## WC-type MoN in P-6m2
LDA results
density of states within about 0.2 eV of the Fermi level: 0.533 states/eV per atom
mean Fermi velocity: 6.379 10⁵ m/s

## triclinic Ge2SnSiO8 in P1
RPBE results
remark: doubtful: it includes the strain energy of another functional's geometry
energy of mixing from GeSiO4 and GeSnO4 in the C2 structure: -4.315 meV/atom

## tetragonal FeNb4Si in P4/mcc, Ga_Si center, 1/4 substitution
PBE results
density of states within about 0.4 eV of the Fermi level: 1.040 states/eV per atom

## rhombohedral GaInS2 in R3m, atomically thin sheet, 3-layer slab
PBE+D3(BJ) results
cleavage energy: 0.31 J/m²

## γ-InSe in R3m, sheet, 1 layer
PBEsol+D3(BJ) results
electron affinity: 4.21 eV
observed: InSe (layered, R3m): electron affinity = 4.45 eV (few layers)

## monoclinic TiHfO4 in P21/m, neutral V_Hf center, supercell of 24 atoms
PBE results
net spin moment of the cell: 4 μB

## tetragonal ScBSe3 in I-4m2
LDA results
volume: 19.4 Å³ per atom

## Pb4Te3S in Pm-3m
MACE-MPA-0 (machine-learned potential) results
volume: 33.7 Å³ per atom

## α-AlRbF4 in P4/mbm, Cd_Al center, 1/4 substitution
MACE-MPA-0+D3(BJ) (machine-learned potential) results
substitution energy: 8.13 eV

## rhombohedral In2PSb in R3m
PET-OMat-S (machine-learned potential) results
elastic constant C44: 16.96 GPa

## monoclinic SnSiGeN4 in Pm
PBEsol results
formation energy: -0.29 eV per atom

## V5S4 in I4/m, (110) surface, 18.8 Å film
PBEsol results
surface energy: 1.08 J/m²

## rhombohedral CdGePAs(11-20) slab in R3m, 6.2 Å thick film
PBE results
work function: 5.03 eV

## cubic Co4NbTi in F-43m, Ni_Co center, 1/16 substitution
PBE results
remark: doubtful
net spin moment of the cell: 5.818 μB

## orthorhombic Ca6As2ICl2Br3 in Pmm2
PBEsol results
density: 3.424 g/cm³
mean distance to the nearest neighbour: 2.871 Å
lattice constant a: 5.750 Å
lattice constant b: 5.919 Å
lattice constant c: 11.80 Å
mean distance from Cl to its 4 nearest neighbours: 2.892 Å

## froodite (PdBi2), (001) facet, 16.8 Å thick film
r2SCAN results
calculated band gap: 0.00 eV
observed: bulk PdBi2 (C2/m): band gap = 0 eV (a metal, no gap)

## orthorhombic ReMo3S8 in Pmm2, neutral V_Mo center (site 3 of 3), 24-atom supercell, elemental reference states
rev-vdW-DF2 results
formation energy: 6.36 eV

## trigonal HfSe2 in P-3m1, Cl_Se center, -0.75% biaxial strain in the (0001) plane, 1/18 doping
PBE+D3(BJ) results
lattice constant a: 3.687 Å
lattice constant c: 6.104 Å
mean distance from the doped site to its 3 nearest neighbours: 2.677 Å
change in volume per atom: 0.140 %

## ZrO2 in P42/nmc, (100) surface, 5.4 Å film
rigid-ion Morse (force field) results
remark: doubtful
surface energy: 2.53 J/m²
observed: ZrO2 (tetragonal, P42/nmc): mean surface energy = 0.9 J/m² (nanostructure, surface enthalpy, nanocrystalline samples, area from XRD crystallite size, oxide melt solution calorimetry)

## orthorhombic Al3In2P5 in Imm2
PET-OMat-S (machine-learned potential) results
bulk modulus: 73 GPa

## hexagonal V2ScN2Br in P-6m2, Se_Br center, 1/4 substitution
LDA results
density of states within about 0.4 eV of the Fermi level: 0.726 states/eV per atom
net spin moment of the cell: 0.000 μB
largest spin moment on one atom: 0.000 μB

## rock salt AlAs(001) slab in Fm-3m, 10.5 Å thick film
PBEsol+SOC results
work function: 4.87 eV

## TiAl in P4/nmm, (100) surface, 7.0 Å film
LDA results
remark: doubtful: it includes the strain energy of another functional's geometry
surface energy: 1.82 J/m²

## rhombohedral TiCrCN in R3m, W_Ti center, 25% W-doped, under +2% (0001) epitaxial strain
PW91 results
remark: not the ground state
net spin moment of the cell: 7.662 μB
largest spin moment on one atom: 1.959 μB